{"formula": "Si2Te3 (silicon sesquitelluride)", "sg": "No. 1", "xc": "DFT-HSE06", "theoretical minimum direct band gap [eV]": 2.14, "theoretical Eg^SOC [eV]": 1.89, "observed": "Si2Te3 (P-31c): band gap 2.2 eV; Si2Te3 (hexagonal, P-31c): band gap 1.89 eV"}
{"formula": "ordered Mg0.25Hg0.75Te", "sg": "No. 215", "xc": "r2SCAN+rVV10", "volume per atom [Å3/atom]": 34.4}
{"formula": "TcCCl7", "sg": "No. 2", "xc": "r2SCAN+rVV10", "largest local moment [μB]": 1.85, "net magnetization [T]": 0.00, "min(E_non-FM) − EFM [meV per magnetic atom]": -4}
{"formula": "BiCuP2Se6", "sg": "No. 148", "xc": "HSE06, with r2SCAN's spin-orbit correction", "theoretical cell absorber Eg [eV]": 1.51, "observed": "BiCuP2Se6 (P-31c): band gap 1.2 eV (powder, 295 K, diffuse reflectance)"}
{"formula": "Li3MnAl2NbO7", "sg": "No. 7", "xc": "DFT-r2SCAN", "volume per atom [Å3/atom]": 9.0}
{"formula": "CuO (copper monoxide)", "sg": "No. 66", "xc": "r2SCAN+U", "enthalpy of formation [eV/atom]": -0.73, "observed": "CuO (tenorite, C2/c): formation enthalpy -157.3 kJ/mol (298 K)"}
{"formula": "FePtGa(11-24) surface", "sg": "No. 194", "xc": "DFT-r2SCAN", "E_surf [J/m²]": 1.44}
{"formula": "SrRhAl", "sg": "Pnma", "xc": "DFT-r2SCAN", "volume per atom [Å3/atom]": 22.2}
{"formula": "WFe4SiB2", "sg": "I4/mcm", "case": "(101) surface", "xc": "DFT-r2SCAN", "E_surf [J/m²]": 2.66}
{"formula": "Mo5N6", "sg": "No. 193", "xc": "r2SCAN+rVV10", "volume per atom [Å3/atom]": 10.4}
{"formula": "RbCuCoO2", "sg": "R3m", "xc": "r2SCAN+U", "enthalpy of formation [eV/atom]": -0.91}
{"formula": "YRhTiO5", "sg": "No. 14", "xc": "DFT-r2SCAN", "volume per atom [Å3/atom]": 11.0}